Calculated properties

At the HSE06@PBE level, HgCdSnSe2S2 (space group C2) shows a calculated E_gap of 1.64 eV. According to DFT-LDA, MoNbN2 (space group P3m1) (10 GPa) has an electronic DOS in a window of about ±0.4 eV centered on the Fermi energy of 0.403 states/eV per atom. At the HSE06 hybrid DFT level, a 2D sheet of ordered Mg0.5Cd0.5Cl2 (uniaxially strained in-plane by +1%, normal to a shortest lattice vector) shows a calculated min. direct gap of 5.869 eV. At the HSE06@PBE level, a sheet of WMoS4 (+3% biaxial strain in its plane) shows a calculated min. direct gap of 2.052 eV. According to GGA-PBEsol, Fe4Pt (space group R-3m) (lattice fixed to that of Fe4Co) has an electronic DOS in a window of about ±0.2 eV centered on the Fermi energy of 0.953 states/eV per atom, a near-EF spin polarization of -26.07 % and a maximum local spin moment of 2.550 μB. At the GGA-PBE level, TiSi5C6 (space group P3m1) shows a calculated E_gap of 0.98 eV. According to GGA-PBEsol, NbAl (space group Cmme) (lattice fixed to that of WAl) has an electronic DOS in a window of about ±0.2 eV centered on the Fermi energy of 0.426 states/eV per atom and a mean magnitude of the group velocity on the Fermi surface of 5.619 10⁵ m/s. According to DFT-LDA, Al4P3As (space group Amm2) (-1% biaxial strain in the (001) plane) has a calculated E_gap of 1.14 eV. According to GGA-PBE, KLiTaNbO6 (space group R3) has a calculated density of 5.312 g/cm^3, a mean nearest-neighbour distance of 1.999 Å, a unit-cell parameter a of 5.639 Å, a lattice parameter c of 14.16 Å and an average distance from the K site to its 6 nearest neighbors of 2.782 Å. According to r2SCAN meta-GGA, CuGaSi (space group P4/nmm) (remark: doubtful: it includes the strain energy of another functional's geometry) has an E_form of 0.11 eV/atom. Measurements on SrO (Fm-3m) find a volume of 17.19 Å³/atom (298 K, diffraction). According to RPBE, SrO (space group P4/nmm) (remark: doubtful: it relaxed to a cell whose proportions differ from the given one's by over 8%) has an average volume per atom of 20.3 Å³/atom. When CsPbClBr2 (alloy, Pnma) is measured, the band gap is 2.59 eV. At the MS2 level, CsPbClBr2 (space group P4/mmm) shows a calculated min. direct gap of 1.480 eV. When unstrained ZnS (phase not stated) is measured, the hole mass is 0.58 m_e. At the GGA-PBE level, 4H-ZnS ((0001) biaxial strain, ε = -1.5%) shows a harmonic average of the effective mass of holes over crystal directions of 0.432 m₀, an E(ε) − E(0) of 4.561 meV/atom and a mean in-plane normal stress in the tension-positive convention of -2.282 GPa. At the PBE+D3 level, AuAlCl4 (space group R-3m) shows an electronic DOS in a window of about ±0.2 eV centered on the Fermi energy of 1.095 states/eV per atom. According to PBE+D3(BJ), TaWS2Se2 (space group P-6m2) has a ρλ product along [001] of 349.7 10⁻¹⁶ Ω m². At the GGA-PBEsol level, AgCrHfS4 (space group P2/m) shows a unit-cell parameter a of 6.006 Å, a lattice constant b of 3.535 Å, a lattice parameter c of 6.355 Å, a calculated density of 5.743 g/cm^3, a mean nearest-neighbour distance of 2.456 Å and a β (conventional cell) of 91.14 degrees. At the HSEsol level, ordered Hf0.25Ti0.75O2 (space group Cmmm) (+0.75% uniaxial strain parallel to [010]) shows a calculated E_gap of 3.41 eV. According to rev-vdW-DF2, Si2CGe (space group P-6m2) (4 GPa) has an average volume per atom of 14.9 Å³/atom. According to GGA-PBE, Sr2TiNbO6 (space group P4/mmm) (8 GPa) has a calculated E_gap of 0.00 eV. At the GGA-PBEsol level, CdHgSTe (space group R3m) ([1-100]–[0001] shear strain: +0.75%) shows a mean nearest-neighbour distance of 2.602 Å, a distance from tellurium to the closest atom in its first coordination shell of 2.764 Å and a longest Te–neighbour distance in the first coordination sphere of 2.815 Å. According to PBE+D3(BJ), VPtSSe3 (space group P3m1) ((0001) biaxial strain, ε∥ = -4.5%, ε⊥ = 0) has a magnetic moment of 0.18 μ_B/atom. In the lab, Y2O3 (cubic, Ia-3) shows a band gap of 5.6 eV. According to HSE06@PBE, Y2O3 (space group Pbcn) has a calculated min. direct gap of 6.169 eV. At the mBJ level, MgCdGeSiO6 (space group R3) (+3% biaxial strain in the (0001) plane) shows a harmonic average of the effective mass of holes over crystal directions of 2.501 m₀. At the GGA-PBE level, MoPtNi (space group Imm2) (+2% uniaxial strain parallel to [001]) shows an electronic DOS in a window of about ±0.2 eV centered on the Fermi energy of 0.665 states/eV per atom and a mean magnitude of the group velocity on the Fermi surface of 4.177 10⁵ m/s.